Calculated properties

Within HISS, InLaAu₂Zn₂ intermetallic (space group C2/m, No. 12) is found to have a cell volume per atom of 21 Å^3/atom.
Zr₃Co₈In intermetallic (space group P3m1, No. 156) (non-spin-polarized) was studied in r2SCAN meta-GGA, where its cell volume per atom equals 13 Å^3/atom.
Within PET-OMat-S (machine-learned potential), Ga₄SbBi₃ (space group R3m, No. 160) is found to have a cell volume per atom of 33 Å^3/atom.
TaTiPtAl₃ intermetallic (space group P6₃mc, No. 186) was studied in r2SCAN meta-GGA, where its cell volume per atom equals 15 Å^3/atom.
Within PET-MAD-S 1.6 (machine-learned potential), AuAl intermetallic (space group Cmcm, No. 63) is found to have a cell volume per atom of 17 Å^3/atom.
Measurements on Pt2Si (I4/mmm) find a volume of 15.49 Å³/atom (diffraction). Within vdW-DF3-opt1, Pt₂Si (platinum silicide) (space group Fm3̄m, No. 225) is found to have a cell volume per atom of 15 Å^3/atom.
Ga₇N₃P₃As (space group Imm2, No. 44) was studied in PET-OMAD-S (machine-learned potential), where its cell volume per atom equals 16 Å^3/atom.
BaPtZn₃ intermetallic (space group Pm3̄m, No. 221) was studied in DFT (PBEsol), where its cell volume per atom equals 23 Å^3/atom.
Sr4In2Ag6Sn3Ge5 (space group Fmm2) was studied in DFT (PBEsol), where its cell volume per atom equals 23 Å^3/atom.
Within PET-OMat-S (machine-learned potential), Sc₂PSe (space group Pmmn, No. 59) (biaxially strained by +1.5% in the (001) plane) is found to have a cell volume per atom of 20 Å^3/atom.
Experimentally, unstrained C6H4S4 (P21/c) has a volume of 14.38 Å³/atom (290 K, diffraction). Within r2SCAN+D4, α-tetrathiafulvalene (C6H4S4) (space group P21/c) (+1% biaxial strain in the (001) plane) is found to have a cell volume per atom of 14 Å^3/atom.
Within PET-OMAD-S (machine-learned potential), Y2Mn2Ga2B (space group C2/m) (-1% biaxial strain in the (100) plane) is found to have a cell volume per atom of 16 Å^3/atom.
Within r2SCAN meta-GGA, Ti3ZrBi2P2 (space group P3m1) is found to have a cell volume per atom of 20 Å^3/atom.
Fe₃N₂ (iron nitride) (space group R3̄c, No. 167) (120° spin structure) was studied in r2SCAN meta-GGA (remark: doubtful), where its cell volume per atom equals 10 Å^3/atom.
Fe₃Pt₂Ni intermetallic (space group P3m1, No. 156) was studied in HSE06 hybrid DFT, where its cell volume per atom equals 14 Å^3/atom.
Within SevenNet-l3i5+D3(BJ) (machine-learned potential), LaFI₂ (space group P6₃/mmc, No. 194) is found to have a cell volume per atom of 30 Å^3/atom.
In the lab, CClN (Pmmn) at ambient pressure shows a volume of 21.63 Å³/atom (diffraction). Within r2SCAN+D3(BJ), CClN (space group I4mm, No. 107) (pressurized to 1.5 GPa) is found to have a cell volume per atom of 20 Å^3/atom.
Within r2SCAN meta-GGA, ordered PbMgS₀.₅Se₁.₅ (space group P4mm, No. 99) (pressurized to 3 GPa) is found to have a cell volume per atom of 24 Å^3/atom.
Mo₂RhNi₈ intermetallic (space group C2/m, No. 12) was studied in r2SCAN meta-GGA, where its cell volume per atom equals 12 Å^3/atom.
Sr₃PbHf₂O₉ (strontium lead hafnium oxide) (space group P3̄m1, No. 164) was studied in MS-PBEl, where its cell volume per atom equals 15 Å^3/atom.
Ta₂Ru intermetallic (space group C2/m, No. 12) (+1.2% uniaxial deformation along [100]) was studied in PET-OMat-S (machine-learned potential), where its cell volume per atom equals 17 Å^3/atom.
Within OFR2, Fe-langasite Sr₃Fe₃Si₂NbO₁₄ (parallel spins) is found to have a cell volume per atom of 13 Å^3/atom.
Within DFT (PBEsol), Bi₂Si₂O₇ (space group C2/m, No. 12) (biaxially strained by -0.5% in the (001) plane) is found to have a cell volume per atom of 14 Å^3/atom.
TiMo₅ intermetallic (space group Cmmm, No. 65) was studied in DFT (PBEsol), where its cell volume per atom equals 15 Å^3/atom.
Within r2SCAN meta-GGA, Rb₂ZnF₂I₂ (space group I4/mmm, No. 139) is found to have a cell volume per atom of 27 Å^3/atom.
BaTiS₄ (barium titanium sulfide) (space group C2/c, No. 15) (biaxially strained by +2% in the (100) plane) was studied in r2SCAN meta-GGA, where its cell volume per atom equals 29 Å^3/atom.
Experimentally, unstrained Nb3B4 (Immm) has a volume of 10.97 Å³/atom (diffraction). Nb3B4 (space group Immm) (+1% biaxial strain in the (100) plane) was studied in HSE06 hybrid DFT, where its cell volume per atom equals 10 Å^3/atom.
Ni₃AgCu₂ intermetallic (space group P3m1, No. 156) was studied in MACE-MPA-0 (machine-learned potential), where its cell volume per atom equals 13 Å^3/atom.
Within PET-MAD-S 1.6 (machine-learned potential), HfTi3N2 (space group P4mm) (+2.25% uniaxial strain along [001]) is found to have a cell volume per atom of 13 Å^3/atom.
Within HSEsol, ordered Cs₀.₅Rb₀.₅ZnSb₀.₅P₀.₅ (space group P3̄m1, No. 164) is found to have a cell volume per atom of 31 Å^3/atom.
Within rev-vdW-DF2, BaSnO2Br2 (space group P4mm) is found to have a cell volume per atom of 22 Å^3/atom.
ScB₂N₃ (space group Amm2, No. 38) was studied in r2SCAN meta-GGA, where its cell volume per atom equals 10 Å^3/atom.